r2SCAN+rVV10 predicts that monoclinic GaSb3O6 (No. 14) has a bulk elastic modulus of 32 GPa. Boltzmann equation in PET-MAD, on a structure that the potential relaxed and DFT didn't predicts that trigonal CaSiTeO6 (No. 149) (temperature: 300) has a ratio of coherences' conductivity κC to total lattice thermal conductivity at room temperature (Boltzmann equation, machine-learned force field) of 1.18 %, a Γ_4ph/Γ_total of heat-carrying modes (300 K, BTE, ML potential) of 2.9 %, a mean free path above which phonons carry half of the heat at room temperature (Boltzmann transport, machine-learned potential) of 47.5 nm, an aa component of the lattice thermal conductivity tensor at room temperature (phonon Boltzmann equation, ML interatomic potential) of 17.65 W/m-K, a phononic thermal conductivity κph parallel to the crystallographic b axis at room temperature from the BTE with a machine learning potential (MLP) of 17.65 W/m-K and a c-axis phonon thermal conductivity κph at room temperature (Boltzmann transport equation, MLFF) of 6.78 W/m-K. r2SCAN predicts that the (010) surface plane of orthorhombic Ga5Ta10GeC2 (No. 38) has a surface energy γ of 2.39 J/m^2. r2SCAN+U+rVV10 gives orthorhombic Co2BeO4 (No. 62) a ρ of 5.62 g cm⁻³ and a decomposition energy (negative if stable) of 3 meV atom⁻¹. r2SCAN gives cubic ZnZr (No. 221) a bulk elastic modulus of 115 GPa. HSE06 gives orthorhombic magnesium diiodide (No. 72) an average volume per atom of 53.3 Å^3/atom. Experiment gives MgI2 (P-3m1) a volume of 34.18 Å³/atom (150 K, diffraction). AMSET (on HSE06's bands) gives tetragonal CeCaP2 (No. 141) (wavelength: 850, thickness: 1500, diameter: 20, bias: 2, gap: HSE06, bands: hse06) a μe in the photodiode of 67.1 cm2/V·s and a photodiode hole mobility μh of 37.1 cm2/V·s. r2SCAN+rVV10 predicts that the (102) surface plane of tetragonal CuAg2AsSe4 (No. 82) has a surface energy γ of 0.44 J/m^2. r2SCAN with the gap of G0W0@r2SCAN, with independent particles predicts that rhombohedral Nb2TiCaBa4O12 (No. 166) (gap: G0W0, wavelength: 193, period: 100, width: 30, height: 150) has a refractive index n of the film at 193 nm of 2.56 and an extinction coefficient κ of the film at a wavelength of 193 nm of 1.03. r2SCAN gives hexagonal Ga3Cu2Dy (No. 191) an intrinsic resistivity at 300 K of 17.3 μΩ-cm. r2SCAN predicts that cubic V6GeAs (No. 200) (spin-orbit: if heavy) has a r2SCAN logarithmically averaged phonon energy ħω_log, with the spin-orbit coupling correction if any of 24.7 meV, a clean-limit London penetration depth (r2SCAN, with any spin-orbit correction) of 83 nm, an intrinsic coherence length ξ0 (r²SCAN, SOC-corrected where applicable) of 12 nm, a superconducting gap variation across the Fermi surface (r2SCAN, SOC-corrected where applicable) of 45 % and a λ × mean-squared phonon energy from r2SCAN (SOC correction included, if any) of 658 meV². r2SCAN, for the best-conducting or the mean polarisation predicts that cubic GaIn8Ag3 (No. 221) has a lowest plasmon resonance energy (max-conductivity or avg. polarization) of 10.65 eV. r2SCAN+DMFT at 600 K with a fixed double counting predicts that hexagonal Sn5GaMn6Hf (No. 187) has a change in resistivity ρ on lowering the assumed scattering rate from Γ to Γ/10 of 1 %, a paramagnetic-state power factor at 600 K from dynamical mean-field theory of 0.0 μW/(cm K²) and an electronic contribution to the thermal conductivity of the paramagnetic phase at 600 K (DMFT) of 6.7 W/m-K. r2SCAN predicts that the (211) surface plane of tetragonal copper aluminum sulfide (No. 112) (remark: may be polar) has a surface energy γ of 0.85 J/m^2. Boltzmann equation in the hybrid HSE06 predicts that orthorhombic GdAlB2O6 (No. 72) (temperature: 300) has a mean ratio of phonon linewidth to phonon frequency at room temperature from the Boltzmann equation with HSE06 force constants of 1.76 % and a proportion of lattice thermal conductivity due to interband phonon tunnelling at room temperature (Boltzmann transport, HSE06) of 7.11 %. r2SCAN+U predicts that monoclinic W2V2O11 (No. 12) (remark: without LO-TO splitting) has a highest Γ-point phonon frequency of 1005 cm⁻¹. r2SCAN+rVV10 predicts that Cu7Ni2Te12 (P-31m) has a shear elastic modulus of 9 GPa and an elastic modulus (E) of 26 GPa. r2SCAN predicts that the (10-10) surface of Sc8Hf3TaN12 (P63/mmc) has a surface energy γ of 3.01 J/m^2. r2SCAN, at 300 K with vibrations predicts that orthorhombic HfY2O5 (No. 63) has a vibrationally corrected r²SCAN volume at room temperature of 15.61 Å^3/atom. HSE06 predicts that Ga3SiCN3 (Pm) has a calculated direct band gap of 3.85 eV. r2SCAN gives tetragonal VTaTiO6 (No. 102) a ρ of 6.40 g cm⁻³. r2SCAN+U, an upper bound predicts that Bi8Fe5Cr3O24 (P1) has a ferroelectric double-well depth of 10.4 meV atom⁻¹ and a barrier height ΔE for switching the polarization from +P to −P of 33.4 meV atom⁻¹. r2SCAN+D4 gives tetragonal TaSiTe (No. 129) a ρ of 8.80 g cm⁻³, a decomposition energy (negative if stable) of 57 meV atom⁻¹ and a density of states at the Fermi level of 0.38 per eV per atom. PBEsol predicts that trigonal zirconium mononitride (No. 164) has a formation energy per atom of -1.90 eV per atom. When ZrN (Fm-3m) is measured, the formation enthalpy is -87 kcal/mol, or -1.89 eV/atom (298 K).